DFT results

r2SCAN+rVV10 predicts that orthorhombic calcium selenogallate (No. 66) has an enthalpy of formation of -1.2 eV per atom. r2SCAN+rVV10 predicts that cubic WSI (No. 216) has an enthalpy of formation of -0.5 eV per atom. r2SCAN gives rhombohedral Mo₃VO₆ (No. 146) an enthalpy of formation of -2.0 eV per atom. r2SCAN+rVV10 predicts that orthorhombic vanadia (No. 46) has an enthalpy of formation of -2.4 eV per atom. As measured, V2O5 (Pmmn) has a formation enthalpy of -1552 kJ/mol (298 K). r2SCAN gives stannite Cu2MnSnS4 (I-42m) an enthalpy of formation of -0.6 eV per atom. r2SCAN+rVV10 predicts that MgGaSe2Br (P63mc) has an enthalpy of formation of -1.2 eV per atom. r2SCAN+rVV10 gives hexagonal ferrous selenide (No. 194) an enthalpy of formation of -0.3 eV per atom. Experiment gives it a formation enthalpy of -75 kJ/mol (NiAs type, 298 K). r2SCAN gives orthorhombic AlNaCs₂P₂ (No. 72) an enthalpy of formation of -0.7 eV per atom. r2SCAN+U+rVV10 predicts that orthorhombic vanadium trichloride (No. 70) has an enthalpy of formation of -1.5 eV per atom. In the lab, VCl3 (R-3) shows a formation enthalpy of -580.8 kJ/mol (298 K, standard value quoted from the CRC Handbook). r2SCAN gives hexagonal BaMnCO₃F₂ (No. 176) an enthalpy of formation of -2.7 eV per atom. HSEsol predicts that tetragonal InNaTe₂ (No. 119) has an enthalpy of formation of -0.6 eV per atom. r2SCAN+rVV10 predicts that (H3O)2Sr(SO4)2 (P-3) has an enthalpy of formation of -1.6 eV per atom. r2SCAN predicts that Zr3Ti2As3 (P63/mcm) has an enthalpy of formation of -1.1 eV per atom. r2SCAN gives orthorhombic sodium yttrium double carbonate (No. 23) an enthalpy of formation of -2.2 eV per atom. r2SCAN predicts that monoclinic Pb₂TeO₅ (No. 15) has an enthalpy of formation of -1.3 eV per atom. r2SCAN+rVV10 predicts that cotunnite-type barium difluoride has an enthalpy of formation of -4.2 eV per atom. In the lab, BaF2 (Fm-3m) shows a formation enthalpy of -286.9 kcal/mol (single crystal, 298 K). PBE gives Fe3NiN (P4/mmm) an enthalpy of formation of 0.0 eV per atom. r2SCAN+U+rVV10 predicts that tetragonal MoRb₂I₂Cl₄ (No. 139) has an enthalpy of formation of -1.4 eV per atom. r2SCAN+D4 gives YNbN2I2 (C2/m) an enthalpy of formation of -1.4 eV per atom. PBE predicts that hexagonal praseodymium mononitride (No. 194) has an enthalpy of formation of -1.2 eV per atom. As measured, PrN (Fm-3m) has a formation enthalpy of -321.3 kJ/mol, or -1.665 eV/atom (powder, 298 K, oxide melt solution calorimetry). r2SCAN gives RbAlO2 (I-42d) an enthalpy of formation of -2.8 eV per atom. r2SCAN+D4 predicts that GaBr3 (I222) has an enthalpy of formation of -0.9 eV per atom. Experiment gives GaBr3 (phase not stated) a formation enthalpy of -386.6 kJ/mol (298 K). r2SCAN gives monoclinic CdAgF₅ (No. 15) (without spin polarization) an enthalpy of formation of -1.7 eV per atom. r2SCAN+rVV10 predicts that orthorhombic GaNaBr₂Cl₂ (No. 63) has an enthalpy of formation of -1.5 eV per atom.